{"formula": "Ti8Pb8O23", "sg": "Pm", "xc": "r2SCAN+U", "V/N [Å^3/atom]": 13.3}
{"formula": "AuGaSiO5", "sg": "Pmma", "xc": "DFT-r2SCAN", "V/N [Å^3/atom]": 13.2}
{"formula": "Tl5Gd3O12", "sg": "R-3", "xc": "DFT-r2SCAN", "V/N [Å^3/atom]": 15.3}
{"formula": "PdFe2Sb6", "sg": "P21", "xc": "r2SCAN+rVV10", "V/N [Å^3/atom]": 21.2}
{"formula": "CuAgK4GeF12", "sg": "I41md", "xc": "r2SCAN+U", "V/N [Å^3/atom]": 15.8}
{"formula": "TaMg4N4", "sg": "P-1", "xc": "DFT-r2SCAN", "V/N [Å^3/atom]": 11.8}
{"formula": "Fe(CH6N3)2(SO4)2F", "sg": "C2/c", "xc": "r2SCAN+rVV10", "V/N [Å^3/atom]": 9.3, "measured": "volume 9.69 Å³/atom (293 K, diffraction)"}
{"formula": "HgTi3C2", "sg": "P63/mmc", "xc": "DFT-r2SCAN", "V/N [Å^3/atom]": 13.2}
{"formula": "Cd3Cu2O5", "sg": "Immm", "xc": "r2SCAN+U", "V/N [Å^3/atom]": 11.8}
{"formula": "Sn2InAu2Si3", "sg": "P-3m1", "xc": "DFT-r2SCAN", "V/N [Å^3/atom]": 22.6}
{"formula": "MoHf", "sg": "Pm-3m", "case": "non-spin-polarized", "xc": "DFT-r2SCAN", "V/N [Å^3/atom]": 18.1}
{"formula": "Be3ScB2", "sg": "P6/mmm", "case": "non-spin-polarized", "xc": "DFT-r2SCAN", "V/N [Å^3/atom]": 9.1}